DFT results

PBEsol predicts that Cd substituting for Ga (site 2 of 2) in TaRh5Ga4 (P4/mmm) (1 in 16) has a density of states within about 0.4 eV of the Fermi level of 0.372 states/eV per atom.
r2SCAN predicts that a neutral Ge vacancy (site 2 of 2) in 4H-GeC (P63mc) (32-atom cell) (remark: doubtful) has a net spin moment of the cell of 0.000 μB.
r2SCAN predicts that Ga8AlInAs2P8 (No. 5) has a hole mass (harmonic mean over directions) of 0.225 m_e and an energy of mixing from Ga4AlAsP4 and Ga4InAsP4 in the Imm2 structure of -0.667 meV/atom.
HSE06 predicts that the neutral Te_{Ag} defect (site 1 of 2) in silver antimony telluride (AgSbTe2) (No. 164) (36-site supercell) has a density of states within about 0.4 eV of the Fermi level of 0.416 states/eV per atom.
HSE06+D3(BJ) predicts that Sn4S3SeTe4 (P3m1) has a density of states within about 0.4 eV of the Fermi level of 0.160 states/eV per atom.
EV93 gives WSe3O12 (No. 148) a mean electronic relative permittivity of 6.981 and a long-wavelength refractive index (mean over directions) of 2.642.
r2SCAN+rVV10 predicts that LiCu3TiTe4 (No. 215) has a calculated widest gap near the Fermi level of 1.170 eV and a calculated gap between filled and empty levels of 1.170 eV. As measured, it has a band gap of 1.34 eV (powder, diffuse reflectance).
HSE06 gives the P_{S} defect in Cd3SSeTe (No. 186) (site fraction 1/6) (remark: doubtful) a calculated widest gap near the Fermi level of 1.024 eV.